Relaxed structures from a DFT study of Co on Zn's site in ZnInGaO4 (R3m)

They can include metastable forms and reference structures, such as a clean host or a free molecule. Learned potentials proposed many of the starting structures, and made any amorphous part.

A periodic cell (CoGa9In9O36Zn8, charge +1, net moment 4 μB), relaxed in DD-RSH-CAM with forces of up to 0.28 eV/Å left:
63
Lattice="-4.966 -8.6013 0 4.966 -8.6013 0 -1.6553 -4.7785 8.5883" pbc="T T T"
Co -0.005 -17.165 0.131
O -0.001 -15.365 0.498
O -3.387 -9.532 0.535
O 3.388 -9.53 0.525
O -1.661 -12.418 0.565
O 1.651 -12.42 0.563
O -0.008 -9.559 0.566
O -1.657 -6.696 0.568
O 1.656 -6.693 0.563
O 0.002 -3.831 0.57
O -0.003 -17.185 2.384
O -1.633 -14.343 2.472
O 1.637 -14.341 2.472
Ga -1.653 -12.423 2.524
Ga 1.655 -12.424 2.532
O -3.313 -11.46 2.503
O 0.007 -11.474 2.522
O 3.309 -11.458 2.483
Ga -0.001 -9.561 2.523
O -1.668 -8.606 2.498
O 1.669 -8.616 2.476
Ga -1.657 -6.688 2.532
Ga 1.658 -6.693 2.523
O -0.001 -5.739 2.509
Ga -0.002 -3.829 2.532
Ga 0 -15.277 2.581
Ga -3.307 -9.562 2.555
Ga 3.304 -9.563 2.56
O -1.634 -18.153 4.473
O -3.303 -15.293 4.462
O 0.005 -15.306 4.488
O -4.989 -12.429 4.488
O -1.661 -12.433 4.466
O 1.679 -12.442 4.489
O -3.336 -9.543 4.471
O 0 -9.549 4.464
O -1.668 -6.665 4.489
In -1.663 -14.333 5.54
In -3.314 -11.471 5.533
In -0.004 -11.467 5.519
In -1.656 -8.597 5.533
In 1.651 -8.595 5.529
In -0.003 -5.732 5.55
In -0.002 -17.2 5.581
In 1.659 -14.33 5.58
In 3.309 -11.47 5.566
O -1.666 -16.242 6.587
O -3.322 -13.38 6.588
O -0.005 -13.377 6.588
O -4.967 -10.513 6.596
O -1.663 -10.509 6.573
O 1.65 -10.504 6.579
O -3.308 -7.642 6.599
O -0.005 -7.637 6.582
O -1.656 -4.768 6.729
Zn -1.661 -16.246 8.571
Zn -3.302 -13.371 8.566
Zn -0.02 -13.372 8.572
Zn -4.932 -10.495 8.574
Zn -1.658 -10.518 8.568
Zn 1.619 -10.491 8.559
Zn -3.303 -7.671 8.58
Zn -0.011 -7.667 8.561

A periodic cell (CoGa9In9O36Zn8, charge +3), relaxed in DD-RSH-CAM with forces of up to 0.18 eV/Å left:
63
Lattice="-4.966 -8.6013 0 4.966 -8.6013 0 -1.6553 -4.7785 8.5883" pbc="T T T"
Zn -0.011 -11.463 0.018
Zn -3.228 -5.719 0.008
Zn -1.627 -2.946 0.007
O -0.01 -15.572 0.344
O -3.553 -9.416 0.347
O 3.551 -9.409 0.343
O -1.685 -12.416 0.568
O 1.66 -12.426 0.574
O -0.024 -9.537 0.568
O -1.63 -6.691 0.58
O 1.632 -6.677 0.566
O 0.012 -3.845 0.58
O 0.002 -17.204 2.395
O -1.576 -14.377 2.396
O 1.591 -14.377 2.419
O 3.315 -11.393 2.421
O 1.731 -8.649 2.394
Ga -1.648 -12.423 2.518
Ga 1.655 -12.424 2.533
O 0.014 -11.476 2.516
O -3.327 -11.392 2.457
Ga 0.002 -9.564 2.518
O -1.73 -8.625 2.459
Ga -1.665 -6.693 2.536
Ga 1.682 -6.705 2.504
Ga -0.001 -3.813 2.537
O 0.004 -5.737 2.567
Ga -0.001 -15.317 2.702
Ga -3.333 -9.544 2.717
Ga 3.332 -9.543 2.703
O -3.254 -15.324 4.431
O -1.684 -12.451 4.441
O 0.009 -9.519 4.44
O 1.729 -12.467 4.498
O -5.018 -12.416 4.508
O -1.689 -6.648 4.507
O -1.618 -18.137 4.556
O 0.001 -15.335 4.556
O -3.357 -9.531 4.572
In 0.055 -5.767 5.434
In -0.007 -11.464 5.473
In 1.627 -14.35 5.594
In -1.663 -14.34 5.565
In -3.313 -11.476 5.562
In 3.31 -11.436 5.594
In -1.648 -8.594 5.562
In 1.655 -8.592 5.566
In -0.007 -17.199 5.709
O -1.682 -16.231 6.634
O -3.335 -13.394 6.569
O -0.009 -13.358 6.58
O -4.972 -10.539 6.646
O -1.642 -10.519 6.566
O 1.633 -10.515 6.58
O -3.29 -7.626 6.645
O 0 -7.616 6.57
O -1.666 -4.773 6.865
Zn -3.269 -13.32 8.529
Zn -0.084 -13.309 8.54
Zn -1.659 -10.511 8.55
Zn 1.552 -10.477 8.539
Zn -0.031 -7.714 8.53
Co 3.309 -13.378 8.577

A periodic cell (CoGa9In9O36Zn8, charge +3, net moment 4 μB), relaxed in DD-RSH-CAM with forces of up to 0.12 eV/Å left:
63
Lattice="-4.966 -8.6013 0 4.966 -8.6013 0 -1.6553 -4.7785 8.5883" pbc="T T T"
Zn -0.019 -11.46 0.032
Zn -3.169 -5.664 0.008
Zn -1.628 -2.923 0.031
O -0.014 -15.447 0.169
O -3.471 -9.506 0.411
O 3.48 -9.49 0.401
O -1.689 -12.406 0.58
O 1.663 -12.409 0.584
O -0.019 -9.542 0.572
O -1.631 -6.694 0.589
O 1.638 -6.672 0.572
O 0.015 -3.851 0.583
O 0.006 -17.106 2.357
O -1.553 -14.384 2.387
O 1.57 -14.383 2.412
O 1.719 -8.636 2.405
Ga -1.652 -12.418 2.529
Ga 1.653 -12.413 2.535
O 0.005 -11.474 2.521
O -3.322 -11.4 2.486
O 3.321 -11.395 2.45
Ga -0.001 -9.564 2.52
O -1.719 -8.629 2.462
Ga -1.665 -6.702 2.538
Ga 1.685 -6.7 2.51
Ga 0.004 -3.815 2.53
O 0.007 -5.742 2.578
Ga -3.335 -9.537 2.683
Ga 3.336 -9.527 2.651
Ga -0.001 -15.272 2.849
O -3.236 -15.312 4.438
O 0.008 -9.529 4.447
O -1.599 -18.11 4.519
O -1.678 -12.47 4.454
O 1.708 -12.475 4.478
O -5.004 -12.417 4.488
O -1.706 -6.666 4.486
O -0.011 -15.321 4.65
O -3.378 -9.526 4.551
In 0.045 -5.77 5.413
In -0.009 -11.471 5.483
In 3.308 -11.427 5.498
In -1.676 -14.328 5.643
In 1.636 -14.349 5.613
In -3.317 -11.481 5.551
In -1.655 -8.601 5.562
In 1.656 -8.593 5.551
In -0.009 -17.212 5.735
O -3.357 -13.388 6.583
O 0.005 -13.346 6.608
O -4.996 -10.561 6.645
O -1.655 -10.526 6.562
O 1.656 -10.527 6.56
O 0 -7.621 6.557
O -1.693 -16.248 6.651
O -3.286 -7.642 6.651
O -1.644 -4.814 6.734
Zn 1.497 -10.419 8.516
Zn -0.021 -7.692 8.538
Co -1.646 -4.899 8.503
Zn -3.288 -13.349 8.557
Zn -0.059 -13.332 8.576
Zn -1.658 -10.519 8.552

A periodic cell (CoGa9In9O36Zn8, charge +2, net moment 1 μB), relaxed in DD-RSH-CAM with forces of up to 0.12 eV/Å left:
63
Lattice="-4.966 -8.6013 0 4.966 -8.6013 0 -1.6553 -4.7785 8.5883" pbc="T T T"
Zn -3.288 -5.716 0.025
Zn 0.016 -5.746 0.011
Zn -1.66 -2.896 0.025
Co -0.08 -17.152 0.108
O -3.356 -9.537 0.139
O -0.008 -15.326 0.523
O 3.335 -9.533 0.526
O -1.655 -12.432 0.581
O 1.639 -12.415 0.571
O 0.005 -9.555 0.581
O -1.643 -6.684 0.581
O 1.671 -6.7 0.566
O -0.001 -3.841 0.581
O 0.113 -17.267 2.175
O -3.323 -11.371 2.429
O -1.744 -8.637 2.434
Ga 0.016 -15.268 2.533
O -1.63 -14.339 2.501
O 1.651 -14.336 2.474
Ga -1.65 -12.415 2.527
Ga 1.653 -12.423 2.537
O 0.006 -11.472 2.541
O 3.309 -11.465 2.474
Ga -0.005 -9.566 2.528
Ga 3.3 -9.582 2.532
O 1.671 -8.621 2.503
Ga -1.661 -6.684 2.541
Ga 1.669 -6.698 2.517
O 0.005 -5.737 2.53
Ga -0.007 -3.82 2.54
Ga -3.302 -9.562 2.822
O -1.575 -18.132 4.437
O 0.017 -15.374 4.437
O -3.306 -15.293 4.459
O -4.987 -12.42 4.504
O -1.704 -12.406 4.458
O 1.698 -12.448 4.498
O -0.04 -9.526 4.459
O -1.67 -6.672 4.505
O -3.343 -9.539 4.623
In -1.655 -14.342 5.488
In -0.007 -11.464 5.502
In 1.662 -8.598 5.487
In 0.01 -5.739 5.518
In 1.632 -14.341 5.566
In -3.319 -11.484 5.63
In 3.305 -11.444 5.566
In -1.646 -8.586 5.629
In -0.024 -17.188 5.674
O -1.687 -16.227 6.588
O -3.318 -13.4 6.582
O -0.028 -13.384 6.551
O -4.991 -10.524 6.63
O -1.64 -10.521 6.607
O 1.646 -10.485 6.551
O -3.312 -7.616 6.63
O 0.015 -7.629 6.58
O -1.716 -4.741 6.823
Zn -0.023 -13.369 8.543
Zn -3.198 -13.311 8.549
Zn 1.632 -10.499 8.542
Zn -0.006 -7.785 8.546
Zn -1.664 -16.243 8.579

A periodic cell (CoGa9In9O36Zn8, charge +2, net moment 5 μB), relaxed in DD-RSH-CAM with forces of up to 0.27 eV/Å left:
63
Lattice="-4.966 -8.6013 0 4.966 -8.6013 0 -1.6553 -4.7785 8.5883" pbc="T T T"
Zn -3.284 -5.717 0.019
Zn 0.016 -5.744 0.015
Zn -1.657 -2.9 0.019
O -3.421 -9.493 0.137
Co 4.855 -8.537 0.067
O -0.011 -15.37 0.514
O 3.373 -9.509 0.515
O -1.653 -12.438 0.578
O 1.641 -12.416 0.567
O 0.012 -9.554 0.578
O -1.644 -6.689 0.578
O 1.673 -6.701 0.569
O 0.004 -3.834 0.579
O 0.101 -17.26 2.316
O -3.313 -11.365 2.419
O -1.746 -8.651 2.419
O -1.621 -14.345 2.494
O 1.639 -14.343 2.463
Ga -1.65 -12.415 2.531
Ga 1.649 -12.42 2.529
O 0.001 -11.469 2.526
O 3.309 -11.451 2.464
Ga -0.005 -9.566 2.53
O 1.68 -8.626 2.495
Ga -1.663 -6.694 2.535
Ga 1.669 -6.698 2.522
O 0.003 -5.736 2.516
Ga 0 -3.814 2.535
Ga 0.014 -15.292 2.569
Ga 3.318 -9.569 2.568
Ga -3.301 -9.562 2.85
O -1.595 -18.135 4.47
O 0.01 -15.355 4.471
O -3.311 -15.291 4.458
O -4.962 -12.405 4.478
O -1.7 -12.409 4.46
O 1.676 -12.436 4.473
O -0.036 -9.526 4.461
O -1.67 -6.704 4.478
O -3.329 -9.547 4.652
In -1.665 -14.339 5.502
In 1.648 -14.337 5.544
In -0.01 -11.463 5.503
In 3.308 -11.461 5.544
In 1.654 -8.591 5.502
In -0.007 -5.73 5.506
In -3.316 -11.49 5.637
In -1.639 -8.585 5.638
In -0.022 -17.19 5.684
O -1.688 -16.228 6.599
O -3.323 -13.401 6.593
O -0.019 -13.382 6.557
O -4.994 -10.531 6.638
O -1.636 -10.523 6.617
O 1.648 -10.494 6.557
O -3.308 -7.611 6.639
O 0.013 -7.623 6.594
O -1.685 -4.762 6.679
Zn -0.031 -13.361 8.539
Zn -3.185 -13.311 8.544
Zn 1.623 -10.496 8.539
Zn 0.003 -7.788 8.545
Zn -1.666 -16.242 8.579

A periodic cell (CoGa9In9O36Zn8, charge +2, net moment 3 μB), relaxed in DD-RSH-CAM with forces of up to 0.15 eV/Å left:
63
Lattice="-4.966 -8.6013 0 4.966 -8.6013 0 -1.6553 -4.7785 8.5883" pbc="T T T"
Co -0.033 -17.243 0.301
O -3.367 -9.496 0.537
O 3.345 -9.521 0.539
O 1.654 -6.684 0.544
O 0.003 -15.358 0.564
O -1.666 -12.407 0.563
O 1.651 -12.429 0.567
O -0.027 -9.552 0.564
O -1.652 -6.688 0.563
O 0.004 -3.813 0.565
O -0.003 -17.219 2.38
O -1.637 -14.327 2.463
O 1.65 -14.34 2.515
Ga -1.651 -12.417 2.526
Ga 1.657 -12.426 2.522
O -3.315 -11.45 2.51
O 0.015 -11.472 2.537
O 3.308 -11.451 2.505
Ga -0.003 -9.558 2.528
O -1.666 -8.595 2.527
O 1.659 -8.618 2.456
Ga -1.653 -6.685 2.509
Ga 1.679 -6.699 2.479
O 0.013 -5.736 2.55
Ga 0.001 -3.817 2.51
Ga -0.005 -15.266 2.552
Ga -3.286 -9.565 2.6
Ga 3.276 -9.563 2.573
O -3.236 -15.337 4.421
O -1.633 -18.109 4.467
O -0.022 -15.341 4.458
O 1.711 -12.452 4.508
O -5.009 -12.439 4.494
O -1.66 -12.433 4.475
O -3.334 -9.541 4.499
O 0.014 -9.542 4.482
O -1.655 -6.64 4.504
In 0.106 -5.79 5.345
In 1.596 -14.378 5.473
In -1.651 -14.338 5.542
In 0.003 -11.466 5.524
In 3.32 -11.39 5.457
In 0 -17.201 5.613
In -3.307 -11.47 5.55
In -1.647 -8.596 5.551
In 1.658 -8.601 5.562
O -1.663 -16.24 6.597
O -3.357 -13.4 6.551
O 0.012 -13.389 6.571
O -4.985 -10.533 6.586
O -1.653 -10.509 6.575
O 1.684 -10.533 6.58
O -3.306 -7.628 6.59
O -0.003 -7.584 6.566
O -1.793 -4.768 6.859
Zn -3.301 -13.36 8.54
Zn -1.663 -16.241 8.581
Zn -0.052 -13.362 8.557
Zn -4.96 -10.517 8.575
Zn -1.656 -10.505 8.56
Zn 1.651 -10.497 8.575
Zn -3.317 -7.682 8.57
Zn 0.003 -7.651 8.557

A periodic cell (CoGa9In9O36Zn8, charge +2, net moment 5 μB), relaxed in DD-RSH-CAM with forces of up to 0.31 eV/Å left:
63
Lattice="-4.966 -8.6013 0 4.966 -8.6013 0 -1.6553 -4.7785 8.5883" pbc="T T T"
Co -0.079 -17.215 0.296
O 0.017 -15.359 0.547
O 3.354 -9.551 0.536
O -3.38 -9.506 0.549
O 1.659 -6.693 0.54
O -1.666 -12.406 0.56
O 1.655 -12.435 0.563
O -0.032 -9.553 0.562
O -1.645 -6.691 0.566
O 0.005 -3.827 0.565
O -0.018 -17.213 2.381
O 1.663 -8.623 2.449
O -1.634 -14.328 2.453
O 1.652 -14.338 2.517
Ga -1.651 -12.417 2.523
Ga 1.657 -12.427 2.522
O -3.316 -11.456 2.516
O 0.015 -11.472 2.533
O 3.309 -11.457 2.512
Ga -0.005 -9.558 2.526
O -1.666 -8.593 2.536
Ga -1.649 -6.682 2.516
Ga 1.682 -6.703 2.477
Ga 0.003 -3.824 2.511
Ga -0.002 -15.261 2.554
Ga -3.292 -9.564 2.582
Ga 3.273 -9.572 2.584
O 0.021 -5.741 2.558
O -3.226 -15.343 4.42
O -1.635 -18.114 4.474
O -0.018 -15.332 4.458
O -5.01 -12.442 4.502
O -1.659 -12.435 4.472
O 1.708 -12.448 4.512
O -3.338 -9.537 4.49
O 0.017 -9.54 4.48
O -1.655 -6.621 4.516
In 0.122 -5.792 5.35
In 1.591 -14.37 5.48
In -1.648 -14.338 5.542
In -3.305 -11.467 5.541
In 0 -11.461 5.522
In 3.321 -11.39 5.461
In -1.648 -8.588 5.537
In 0.002 -17.2 5.599
In 1.661 -8.603 5.565
O -3.346 -13.399 6.548
O -1.656 -16.24 6.594
O 0.006 -13.386 6.569
O -4.981 -10.532 6.581
O -1.655 -10.501 6.57
O 1.686 -10.532 6.579
O -3.304 -7.623 6.585
O 0.002 -7.586 6.561
O -1.813 -4.727 6.921
Zn -3.326 -13.374 8.546
Zn -1.661 -16.241 8.583
Zn -0.056 -13.374 8.558
Zn -4.939 -10.514 8.564
Zn -1.651 -10.513 8.555
Zn 1.642 -10.486 8.571
Zn -3.312 -7.703 8.561
Zn -0.002 -7.639 8.558

A periodic cell (CoGa9In9O36Zn8, charge +3, net moment 6 μB), relaxed in HSE06 with forces of up to 0.11 eV/Å left:
63
Lattice="-4.966 -8.6013 0 4.966 -8.6013 0 -1.6553 -4.7785 8.5883" pbc="T T T"
O -0.008 -15.451 0.433
O -3.443 -9.48 0.448
O 3.444 -9.47 0.432
O -1.668 -12.423 0.567
O 1.655 -12.425 0.555
O -0.008 -9.548 0.568
O -1.617 -6.67 0.604
O 1.621 -6.671 0.592
O 0.002 -3.864 0.603
O 0 -17.203 2.439
O -1.591 -14.361 2.433
O 1.594 -14.359 2.44
O 3.301 -11.403 2.44
O 1.71 -8.644 2.434
Ga -1.642 -12.422 2.522
Ga 1.648 -12.42 2.522
O 0.01 -11.474 2.531
O -3.307 -11.408 2.465
Ga 0.005 -9.57 2.523
O -1.706 -8.634 2.465
Ga -1.749 -6.74 2.538
Ga 1.757 -6.748 2.516
O -0.003 -5.732 2.517
Ga -0.004 -3.716 2.536
Ga -0.003 -15.312 2.635
Ga -3.328 -9.547 2.636
Ga 3.327 -9.544 2.635
O -3.331 -15.28 4.423
O -1.633 -18.139 4.527
O -0.006 -15.322 4.526
O -4.998 -12.46 4.459
O 1.715 -12.458 4.478
O -1.682 -12.445 4.455
O -3.342 -9.54 4.532
O 0.005 -9.524 4.456
O -1.642 -6.645 4.461
In -3.311 -11.475 5.546
In 0.003 -11.471 5.487
In -1.651 -8.597 5.547
In -1.661 -14.328 5.564
In 1.628 -14.341 5.558
In 3.302 -11.444 5.558
In 1.646 -8.599 5.565
In 0.022 -5.747 5.569
In -0.006 -17.199 5.652
O -1.691 -16.226 6.613
O -3.328 -13.376 6.606
O 0 -13.358 6.596
O -4.97 -10.551 6.625
O -1.645 -10.518 6.573
O 1.637 -10.523 6.596
O -3.281 -7.622 6.625
O -0.012 -7.631 6.606
O -1.65 -4.782 6.731
Zn -1.652 -10.514 8.51
Zn -1.667 -16.241 8.583
Zn -3.278 -13.352 8.571
Zn -0.044 -13.349 8.556
Zn -4.929 -10.5 8.585
Zn 1.606 -10.491 8.556
Zn -3.303 -7.684 8.585
Zn -0.008 -7.687 8.571
Co -1.655 -4.779 8.567

A periodic cell (CoGa9In9O36Zn8, charge +2, net moment 5 μB), relaxed in HSE06 with forces of up to 0.25 eV/Å left:
63
Lattice="-4.966 -8.6013 0 4.966 -8.6013 0 -1.6553 -4.7785 8.5883" pbc="T T T"
Zn -3.279 -5.727 0.008
Zn -1.646 -2.898 0.008
O -0.012 -15.46 0.449
O -3.463 -9.468 0.414
O 3.45 -9.463 0.448
O -1.664 -12.42 0.558
O 1.651 -12.422 0.559
O -0.009 -9.553 0.558
O -1.645 -6.688 0.564
O 1.647 -6.686 0.558
O 0.003 -3.833 0.564
O -1.608 -14.355 2.433
O 1.614 -14.359 2.445
O -3.315 -11.414 2.45
O 3.31 -11.42 2.445
O 1.696 -8.632 2.432
O 0.01 -17.208 2.47
Ga -1.649 -12.421 2.522
Ga 1.653 -12.422 2.522
O 0.009 -11.473 2.535
Ga 0.001 -9.563 2.522
O -1.705 -8.624 2.451
Ga -1.662 -6.693 2.524
Ga 1.67 -6.699 2.509
O 0.003 -5.735 2.543
Ga -0.001 -3.816 2.524
Ga -0.003 -15.307 2.618
Ga 3.323 -9.546 2.618
Ga -3.324 -9.549 2.668
O -3.276 -15.312 4.447
O -1.635 -18.139 4.513
O -0.007 -15.319 4.513
O 1.707 -12.454 4.482
O -4.996 -12.415 4.489
O -1.681 -12.438 4.46
O -3.33 -9.546 4.548
O -0.001 -9.528 4.461
O -1.678 -6.668 4.489
In 1.623 -14.348 5.549
In -0.005 -11.465 5.504
In 3.306 -11.434 5.549
In 0.036 -5.755 5.473
In -0.009 -17.197 5.648
In -1.66 -14.336 5.565
In -3.31 -11.476 5.587
In -1.648 -8.598 5.587
In 1.654 -8.597 5.566
O -1.674 -16.235 6.621
O -3.331 -13.392 6.594
O 0.002 -13.366 6.593
O -4.981 -10.533 6.633
O -1.643 -10.519 6.596
O 1.645 -10.521 6.594
O -3.301 -7.621 6.633
O 0.001 -7.621 6.594
O -1.661 -4.775 6.726
Co -1.652 -4.781 8.539
Zn -1.664 -16.243 8.582
Zn -3.288 -13.352 8.566
Zn -0.039 -13.348 8.56
Zn -1.655 -10.514 8.567
Zn 1.608 -10.496 8.56
Zn -0.013 -7.68 8.567
